| Compound | Symmetry | System | Method | Remark | Result | expt. |
|---|---|---|---|---|---|---|
| amorphous InGaZnO4 with 6.9 OH per nm² | - | Cl atom (bonded to Zr; accepting an H bond from O; Cl-Zr 2.44 Å) of intact adsorbed ZrCl4, coverage 0.86 per nm² | r2SCAN on r2SCAN+rVV10 geometries | one small patch, and a learned potential made the glass; the surface is metastable, as it has a lower form; a bond of the surface opens | Bader charge on Cl in the ground state -0.68 e; Bader charge of Cl with the core hole (hole charge included) 0.05 e; screening electrons gained by the adsorbate with the core hole (Bader count, which overstates charge transfer) 0.22 | - |
| amorphous HfO2 with 6.7 OH per nm² | - | reaction O-H* + HfCp2Cl2 → O-Hf(C5H5)2Cl* + HCl (HfCp2Cl2 = dichlorobis(cyclopentadienyl)hafnium), 1.19 nm² cell | HSE06-D3(BJ)//r2SCAN+rVV10 | not checked against measurements; one patch of a glass that a learned potential made | energy of the adsorbed products relative to the separated reactants -1.02 eV; energy of the separated products relative to the separated reactants -0.49 eV; by-product desorption energy 0.53 eV | - |
| one W atom on free-standing monolayer 1T-SnS2 with two S vacancies, one in each face and as close as they can be | - | - | RPBE on r2SCAN+rVV10 geometries | the same calculation in r2SCAN+rVV10 missed its lab check | energy at the penetration transition state, referenced to the free atom -4.85 eV; energy difference between the penetration transition state and an adatom on the pristine sheet, positive if the transition state is higher 0.34 eV | - |
| aqueous conversion of [CeF(H2O)7]³⁺ (square antiprismatic, singlet) to [CeF(H2O)7]³⁺ (dodecahedral, singlet) | - | - | ωB97M-V/SMD//B3LYP-D4 with 12 explicit outer waters and a learned potential's vibrations | not checked against measurements; unsure by about 10 kJ/mol | standard Gibbs free energy change at 25 °C 3.0 kJ mol⁻¹ | - |
| clean Cu(110) | - | etch step CH3Cl(g) → CH3 (on 2 Cu) + Cl (on 2 Cu) (CH3Cl breaking its C-Cl bond), 1.08 nm² cell | transition-state theory on rev-vdW-DF2//r2SCAN+rVV10 | not checked against measurements; a structure isn't fully relaxed | common logarithm of the reaction frequency per free site in s⁻¹ at 25 °C, gas supplied at 1 Torr -2.1; common logarithm of the reaction frequency per free site in s⁻¹ at 250 °C, gas supplied at 1 Torr -0.1; common logarithm of the reaction frequency per free site in s⁻¹ at 600 °C, gas supplied at 1 Torr 1.3; log10 of the rate constant (s⁻¹) from the adsorbed state at 25 °C 1.7; log10 of the rate constant (s⁻¹) from the adsorbed state at 250 °C 6.4; log10 of the rate constant (s⁻¹) from the adsorbed state at 600 °C 8.9 | - |
| a Si dangling bond (backed by three N) near the interface of Si3N4 on the polar faces of GaN | - | 1.0 Å into the amorphous Si3N4 from interface 2, the N face, (000-1), of GaN against Si3N4, total charge 0, reaction: Si-H + NH3 → Si-NH2 + H2 | RPBE | one path at one site in one model; not checked against measurements | initial-state energy relative to the isolated neutral passivated site and gas-phase NH3 1.11 eV; ΔETS relative to a lone neutral passivated DB and NH3 gas 2.97 eV; ΔE of the final state (reference: passivated site alone at q = 0 and free NH3) 1.82 eV | - |
| gas-phase reaction Al(iPr-amd)Cl2 → AlCl2 + iPr-amd | - | iPr-amd: N,N'-diisopropylacetamidinate | ωB97M-V//PBE0-D3(BJ) in PySCF | not checked against measurements | molar reaction enthalpy at 298 K 535.5 kJ mol⁻¹ | - |
| alpha-quartz SiO2 | - | As dopant on a Si site next to an O self-interstitial, in its lowest form at each charge | r2SCAN | not checked against measurements | lowest eigenvalue of the elastic dipole tensor in charge state +1, with the Fermi level at the VBM (positive for lattice expansion) -2.2 eV; intermediate principal value of the force dipole tensor (elastic dipole, positive for dilation of the crystal) in the +1 charge state, EF at the valence band top -0.1 eV; maximum principal elastic dipole, charge +1, EF − E_VBM = 0 (positive for expansion) 11.8 eV | - |
| aqueous Si-O bond rupture in the SiF3-OSi(NH2)3 cluster model of Si oxynitride with HF and H3O⁺ as co-reactants | - | 3 further explicit waters, etchant at 1 mol/L, its parts already together, associative path | PBE0-D3(BJ)/SMD//B3LYP-D4 | this method missed its lab check | ΔGRC relative to isolated reactants (T = 25 °C) -20.3 kJ mol⁻¹; ΔG‡(TS1) vs. separated reactants (Si–F formation + H transfer, 25 °C) -13.1 kJ mol⁻¹; ΔG of the first intermediate (adduct) vs. separated reactants at 25 °C -61.9 kJ mol⁻¹; ΔG‡(TS2) with respect to the separated reactants for Si–O bond formation at 25 °C -35.1 kJ mol⁻¹; Gibbs free energy of the second intermediate (adduct) relative to the separated reactants at 25 °C -64.2 kJ mol⁻¹; Gibbs free energy of the third intermediate (adduct) relative to the separated reactants at 25 °C -33.7 kJ mol⁻¹ | - |
| L21 Cu2TiAl | - | - | RPBE | - | cell parameter a 6.090 Å | a = 6.024 Å (diffraction) |
| bare Co(0001) | - | reaction WCl5 → WCl4* + Cl*, 0.84 nm² cell, gas at 10 Pa | transition-state theory on r2SCAN+rVV10 | this method missed its lab check on sticking probabilities; its electronic state is in doubt | Arrhenius parameter Ea for the rate constant from the adsorbed state at 250 °C 0.14 eV; log10 A (s⁻¹), reaction from the adsorbed state, 250 °C 12.4; common logarithm of the forward reaction rate coefficient (per second, from the adsorbed state) at 250 °C 11.0; log10(k_rev/s⁻¹) at 250 °C 6.7; log₁₀ of the forward reaction rate per surface site (s⁻¹) at 250 °C, back reaction ignored 4.1 | - |
| the reaction cyclo[CH(SiCl3)CHCHCHCH]* → cyclo[CH(SiCl2)CHCHCHCH]* + Cl* on Si-terminated TaSi2(10-12) | - | - | optB88-vdW//rev-vdW-DF2 | the same calculation in rev-vdW-DF2 missed its lab check | transition-state energy relative to the adsorbed reactant 1.40 eV; transition-state energy relative to the gas-phase reactant 0.12 eV | - |
| N-decorated O vacancy near the interface of amorphous HfO2 on amorphous InGaZn4O7 | - | 0.2 Å into the amorphous HfO2 from interface 1 | HSE06 | one site in one model; a metastable level; the glass itself may hold the carrier; includes a wider rearrangement of the stack; this method missed its lab check | thermodynamic transition level ε(+2/+1) relative to the valence band maximum of amorphous InGaZn4O7 2.27 eV; thermodynamic transition level ε(+1/0) relative to the valence band maximum of amorphous InGaZn4O7 2.09 eV | - |
| Cl⁺ fragment ion production via e⁻ + SiCl2(NH2)2 → SiCl(NH2)2 + Cl⁺ + 2e⁻ in the gas phase | - | - | r2SCAN-D4//ωB97X-D3(BJ) | not checked against measurements | thermochemical threshold Eth(0 K) 17.84 eV | - |
| interstitial carbon at an asymmetric 64° grain boundary in hexagonal close-packed ruthenium, boundary planes (8 -9 1 12)/(3 2 -5 -18) | - | site ranked 3 of 106 from the most stable by a learned potential, 0.8 solute atoms per nm² | r2SCAN | not checked against measurements | segregation energy E_seg, referenced to the lowest-energy site in bulk Ru (negative means segregation is favorable) -1.63 eV | - |
| the gas-phase silylation PtCl2(CO)2 + SiH4 → Pt(SiH3)Cl(CO)2 + HCl | - | - | r2SCAN-D4//ωB97X-D3(BJ) | not checked against measurements | TS enthalpy at 298 K relative to separated reactants (singlet pathway, step 2 of 2) 87.8 kJ mol⁻¹ | - |
| C migration toward the Ni/Si-terminated (111) face of NiSi from just beneath it | - | axes b < a < c, 1.3 C atoms/nm², from its most stable site up to 2.15 Å deep to that on the surface | BEEF-vdW on rescaled rev-vdW-DF2 geometries | not checked against measurements; a host atom moved far off its site; the saddle leads to a state with a displaced host atom | overall activation barrier Ea (not ZPE-corrected) 0.71 eV | - |
| wz-GaN:Ca,Si with 4.17% Ca and 4.17% Si as percentages of all cation sites | - | stress-free, one quasi-random Ga44Ca2Si2N48 cell | HSE06 | not checked against measurements | a-axis lattice constant 3.197 Å; lattice parameter c 5.191 Å | - |
| diamond cubic Si | Fd-3m | Ni on Si's site, net spin 0 μB at charge 0 and 1 μB at charge -1 | DD-r2SCAN | the spin is unsure; such values missed their lab check | vertical PL energy, conduction band electron captured by the defect at q = 0 0.39 eV; vertical photoionization energy for electron emission from charge state -1 0.67 eV; vertical photoluminescence energy for hole capture at charge -1 0.48 eV; vertical optical ionization energy, hole to the valence band, initial charge state 0 0.76 eV | - |
| TiSi2(131) surface step CH3CHCH(ad) → CH2CHCH(ad) + H(ad) (Strukturbericht C54, Si/Ti-terminated, cell edges a < b < c) | - | - | rev-vdW-DF2 | not checked against measurements | ΔE of reaction with adsorbates at infinite separation 0.10 eV | - |
| gas-phase DEA pathway of SiH3(NC4H8) with SiH3⁻ as the ionic fragment and NC4H8 as the neutral fragment | - | ligand: pyrrolidino | ωB97M-V//ωB97X-D3(BJ) | not checked against measurements | thermochemical threshold Eth(0 K) 2.35 eV | - |
| β-Si3N4(0001) substrate with reactive-site densities of 6.0 NH2/nm² and 6.0 NH/nm² | - | reaction N-H* + N-Hf(NMe2)3* → (N)2Hf(NMe2)2* + HNMe2 (later ligand exchange; following N-H* + Hf(NMe2)4 → N-Hf(NMe2)3* + HNMe2; the grafted Hf is bonded to one NH and one NH2 of the surface), 1.50 nm² cell | rev-vdW-DF2//r2SCAN+rVV10 | r2SCAN+rVV10 missed its lab check on barriers | activation energy barrier (Ea) 0.66 eV; reverse activation barrier measured from the adsorbed final state 0.63 eV; maximum uphill energy along the full pathway through desorption, from any state to any later one 0.71 eV | - |
| clean Mo(110) | - | reaction MoCl5 → MoCl4* + Cl*, 1.12 nm² cell, gas at 10 Pa | transition-state theory on optB88-vdW//r2SCAN+rVV10 | r2SCAN+rVV10 missed its lab check on sticking probabilities; a lower, reacted state exists; an upper limit; its electronic state is in doubt; no saddle was found | log10 of the site-normalized net reaction rate in s⁻¹ at 150 °C, with competing channels neglected 4.2; log10 of the site-normalized net reaction rate in s⁻¹ at 250 °C, with competing channels neglected 4.1; log10 of the site-normalized net reaction rate in s⁻¹ at 350 °C, with competing channels neglected 4.1; log10 of the site-normalized net reaction rate in s⁻¹ at 450 °C, with competing channels neglected 4.1 | - |
| amorphous ternary oxide containing indium and gallium in a mole ratio of 2 to 1 | - | O atom (bonded to 2 In and 1 Ga; 3.06 Å from the defect) at an O vacancy holding one H (charge +1; as H on metal; the missing O was bonded to 2 In and 1 Ga; nearest metals In at 1.9 Å, In at 2.1 Å, Ga at 2.6 Å, Ga at 3.1 Å and Ga at 3.3 Å) | r2SCAN | such values missed their lab check; a learned potential made the glass | NQCC C_Q for ¹⁷O 6.15 MHz; asymmetry ηQ of the quadrupole coupling tensor 0.30 | - |
| bare TiN(100) | - | reaction Hf(MeCp)2Me(OMe) → C14H19HfO* + H* (by C-H scission, with the H going to the surface's N; Hf(MeCp)2Me(OMe) = methoxo(methyl)bis(methylcyclopentadienyl)hafnium), 1.16 nm² cell | RPBE//r2SCAN+rVV10 | r2SCAN+rVV10 missed its lab check on barriers | activation barrier from the adsorbed state 1.35 eV; TS energy relative to separated reactants 2.38 eV | - |
| diffusion of the Al vacancy along the coincidence interface of RuAl(110) with Ta-terminated WC-type TaN(0001) | - | matched at 6:10 surface cells, rotated by 24.7°, TaN strained by 1.6% and -0.5% | PBEsol | the same calculation in r2SCAN missed its lab check; an idealized interface; not relaxed in its magnetic state | lowest activation energy for migration along the boundary minus that in the bulk 0.17 eV; migration barrier in the easiest direction minus the bulk's, plus the segregation energy -0.98 eV | - |
| gaseous SnEtCl3 | - | name: trichloro(ethyl)tin | ωB97M-V//ωB97X-D3(BJ) | not checked against measurements | vertical ionization potential 10.75 eV; ionization energy (adiabatic) 9.85 eV; vertical electron affinity 0.21 eV; EA (adiabatic) 1.75 eV; VDE of the anion 3.16 eV | - |
| gas-phase reaction MoBr → Mo + Br | - | - | ωB97M-V//PBE0-D3(BJ) | - | BDE_298 311.3 kJ mol⁻¹; Gibbs free energy of reaction at 298 K and 1 bar 286 kJ mol⁻¹; Gibbs free energy of reaction at 500 K and 1 bar 268 kJ mol⁻¹; Gibbs free energy of reaction at 700 K and 1 bar 250 kJ mol⁻¹ | - |
| amorphous ternary oxide containing indium and gallium in a mole ratio of 1 to 5 | - | Ga atom (bonded to 4 O; 3.09 Å from the defect) at an O vacancy (charge 0; the missing O was bonded to 2 In and 2 Ga; nearest metals In at 2.0 Å, In at 2.0 Å, Ga at 2.1 Å, Ga at 2.5 Å and Ga at 3.1 Å) | r2SCAN | such values missed their lab check; a learned potential made the glass | nuclear quadrupole coupling constant C_Q of ⁷¹Ga -4.7 MHz; asymmetry ηQ of the quadrupole coupling tensor 0.30 | - |
| the gas-phase dissociative ionization e⁻ + SiF3Br → SiF2Br⁺ + F + 2 e⁻ | - | - | PBE0-D3(BJ)//ωB97X-D3(BJ) | not checked against measurements | thermochemical threshold Eth(0 K) 15.04 eV | - |
| cyclo[CCCH2CHCHCHCH2CH]* on Rh(111) | - | - | rev-vdW-DF2 | this method missed its lab check | formation energy relative to CH4(g) and H2(g) 7.09 eV | - |
| anatase TiO2 | I4_1/amd | Cr dopant on a Ti site, in its lowest form at each charge | DD-r2SCAN | the supercell may bias an open shell's anisotropy; not checked against measurements | dΔE_f/dε for (001) in-plane biaxial strain (positive in tension), q = -1, εF = 0 at the VBM -87 meV/%; formation energy change per unit tensile strain under [100] uniaxial stress, q = -1, EF at the valence band maximum -35 meV/% | - |